Calculated properties

Task: estimate the GGA-PBEsol result for gallium monophosphide (GaP) [R-3m, rhombohedral] (+1.2% (0001) biaxial strain).
Answer: strain normal to the (0001) plane -0.382 %

Task: estimate the GGA-PBE result for Ni2AuAlSb2 [R3m, rhombohedral] (-3.6% (0001) biaxial strain).
Answer: density of states within about 0.2 eV of the Fermi level 0.366 states/eV per atom

Task: estimate the r²SCAN result for TiCoNiGa [P4mm] (on the lattice of TiCoNiAl).
Answer: magnetic moment 0.34 μB per atom

Q: What does GGA-PBEsol give for AsGaN2 [P3m1, trigonal] (lattice parameters set to InGaN2 values)?
A: The mean distance to the nearest neighbour is 2.001 Å and the mean distance from the As site to its 4 nearest neighbours is 2.144 Å.

Q: What does GGA-PBEsol give for Fe4Co3Pt [Cmmm, orthorhombic] (under uniaxial strain of -2% in the [010] direction)?
A: The magnetic moment is 1.99 μB per atom.

Q: What does PBE+D3(BJ) give for ordered VS1.5Se0.5 [P-6m2, hexagonal] (-1.5% (0001) biaxial strain)?
A: The strain normal to the (0001) plane is 0.989 %.

Task: estimate the PET-OMAD-S (machine-learned potential) result for WMo5N6 [P-3m1].
Answer: bulk modulus 349 GPa

Task: estimate the GGA-PBEsol result for SnSiC2 [P-4m2] (+1% biaxial strain in the (100) plane, other dimensions held) (remark: without LO-TO splitting).
Answer: highest zone-center phonon 690 cm⁻¹

Q: What does GGA-PBE give for TiCu [P-6m2, hexagonal]?
A: The volume is 14.4 Å³ per atom.
As measured, TiCu (P4/mmm) has a volume of 14.08 Å³/atom (diffraction).

Task: estimate the PET-MAD-S 1.6 (machine-learned potential) result for GaAlB2N4 [P3m1, trigonal] (-3% (0001) biaxial strain).
Answer: energy relative to the unstrained cell 30.53 meV/atom and mean in-plane stress, positive in tension -20.59 GPa

Task: estimate the PET-OMAD-S (machine-learned potential) result for ZrAs2 [Pnma] (+1.5% biaxial strain in the (100) plane).
Answer: volume 19.0 Å³ per atom
Measurements on unstrained ZrAs2 (Pnma) find a volume of 18.87 Å³/atom (diffraction).

Task: estimate the r2SCAN0 result for NaGdO2 [I41/amd] (+3% biaxial strain in the (001) plane, other dimensions held).
Answer: largest spin moment on one atom 6.914 μB

Q: What does DFT-LDA give for rutile germanium(IV) oxide?
A: The mean electronic relative permittivity is 4.433 and the long-wavelength refractive index (mean over directions) is 2.106.
In experiments on GeO2 (P42/mnm), the electronic permittivity is 4.4 (along c) and the refractive index is 2.05 (tetragonal, rutile).

Q: What does SevenNet-l3i5+D3(BJ) (machine-learned potential) give for PbSi5N8 [R-3m, rhombohedral] (remark: without LO-TO splitting)?
A: The highest zone-center phonon is 905 cm⁻¹.

Q: What does r²SCAN give for Hg2Ge2N3Cl3 [R3, rhombohedral]?
A: The density is 6.681 g/cm³, the mean distance to the nearest neighbour is 2.138 Å, the lattice constant a is 5.670 Å, the lattice constant c is 18.61 Å and the mean distance from the Hg site to its first shell of neighbours is 2.508 Å.

Task: estimate the GGA-PBEsol result for CrMoN2 [Pmm2, orthorhombic].
Answer: density 8.189 g/cm³, mean distance to the nearest neighbour 2.076 Å, lattice constant a 2.708 Å, lattice constant b 2.767 Å, lattice constant c 4.763 Å and mean distance from the Cr site to its 6 nearest neighbours 2.065 Å